{"formula": "intermetallic YAgCuIn", "sg": "F-43m, #216", "xc": "OFR2", "electronic density of states near the Fermi level (within about 0.2 eV) [states/eV per atom]": 0.349, "mean Fermi speed [10⁵ m/s]": 7.161}
{"formula": "Ga4SnAs2Se", "sg": "I-42m, #121", "xc": "mTASK", "orientationally averaged effective hole mass (harmonic average) [m0]": 0.148}
{"formula": "HfTi2ZrN4 (hafnium titanium zirconium nitride)", "sg": "P3m1, #156", "xc": "mBEEF", "calculated energy band gap [eV]": 0.00}
{"formula": "Cs2K2OI2", "sg": "I4/mmm, #139", "xc": "PBEsol", "cell volume per atom [Å^3/atom]": 38.9}
{"formula": "ScZn2SbS5O", "sg": "P1, #1", "xc": "AM05", "remark": "doubtful", "orientationally averaged effective hole mass (harmonic average) [m0]": 1.083}
{"formula": "intermetallic Ta3Ni", "sg": "Pm-3n, #223", "case": "fixed Ta3Pd cell", "xc": "r2SCAN+rVV10", "calculated energy band gap [eV]": 0.00}
{"formula": "K2CdGeS4", "sg": "I-4, #82", "xc": "rMS-RPBEl", "average electron effective mass [m0]": 0.45}
{"formula": "Ga4Al3N4As3", "sg": "R3m", "xc": "r2SCAN+rVV10+SOC", "calculated energy band gap [eV]": 0.00}
{"formula": "Ga4P3As", "sg": "P-43m", "xc": "r2SCAN", "remark": "without LO-TO splitting", "highest Γ-point phonon frequency [cm⁻¹]": 359}
{"formula": "intermetallic RhNi4Al5", "sg": "P4/mmm, #123", "xc": "LDA", "electronic density of states near the Fermi level (within about 0.2 eV) [states/eV per atom]": 0.382}
{"formula": "LaSrSb2As2", "sg": "Amm2, #38", "xc": "TM", "remark": "doubtful", "electronic density of states near the Fermi level (within about 0.2 eV) [states/eV per atom]": 0.336}
{"formula": "Ti3Ta2NbMo3Al3", "sg": "Cmm2, #35", "xc": "TPSS", "remark": "doubtful: it includes the strain energy of another functional's geometry", "ΔH_mix relative to TiNbMoAl (P4mm) and TiTaMoAl (P4mm) [meV atom⁻¹]": 0.260}
{"formula": "MnReIr10", "sg": "C2/m", "xc": "r2SCAN+SOC", "magnetization M [μ_B/atom]": 0.24}
{"formula": "Mg2HfTiO6", "sg": "R3", "case": "+0.75% uniaxial strain along [0001]", "xc": "r2SCAN", "cell volume per atom [Å^3/atom]": 10.8}
{"formula": "ZrNiSi", "sg": "P63mc", "xc": "PBEsol", "mass per unit volume [g/cm^3]": 6.603, "⟨d_NN⟩ [Å]": 2.445, "lattice constant a [Å]": 3.999, "lattice parameter c [Å]": 6.464, "mean distance between the zirconium site and the 14 closest atoms [Å]": 2.888}
{"formula": "CsLi2Sb (cesium lithium antimonide)", "sg": "R-3m, #166", "xc": "PBEsol+D3(BJ)", "orientationally averaged effective hole mass (harmonic average) [m0]": 0.291, "VRH shear modulus G [GPa]": 15.56, "E_VRH [GPa]": 36.68, "second-order elastic constant C11 [GPa]": 59.70, "second-order elastic constant C12 [GPa]": 7.17}
{"formula": "intermetallic ScZrAl", "sg": "I4mm, #107", "xc": "HSE06", "incompressibility [GPa]": 88}
{"formula": "MoO3 (molybdenum trioxide)", "sg": "P6_3, #173", "case": "+2.4% (10-10) biaxial strain", "xc": "r2SCAN", "cell volume per atom [Å^3/atom]": 12.7, "experiment": "unstrained MoO3 (Pnma): volume 12.69 Å³/atom (diffraction)"}
{"formula": "Sr4PbSe5 (strontium lead selenide)", "sg": "I4/m, #87", "xc": "r2SCAN", "lattice constant a [Å]": 9.901, "lattice parameter c [Å]": 6.249, "mass per unit volume [g/cm^3]": 5.165, "⟨d_NN⟩ [Å]": 3.120, "mean interatomic distance between selenium and its 6 nearest neighbouring atoms [Å]": 3.129}
{"formula": "GaAl3P2Sb2", "sg": "P-4m2, #115", "case": "-1% uniaxial strain parallel to [001]", "xc": "MS-B86bl", "calculated direct band gap [eV]": 1.062}
{"formula": "ScSbS2", "sg": "C2/c", "xc": "SevenNet-0 (machine-learned potential)", "lowest ω_opt(Γ) (< 0 if imaginary) [cm⁻¹]": -83.34}
{"formula": "intermetallic Rh7Co", "sg": "Fm-3m, #225", "xc": "PBEsol", "remark": "not the ground state", "magnetization M [μ_B/atom]": 0.39}
{"formula": "WSTe", "sg": "Cm, #8", "xc": "optPBE-vdW", "cell volume per atom [Å^3/atom]": 22.8}
{"formula": "CaAu3Si (calcium gold silicide)", "sg": "I4mm, #107", "xc": "HSE06", "remark": "doubtful: it relaxed to a cell whose proportions differ from the given one's by over 8%", "calculated energy band gap [eV]": 0.00}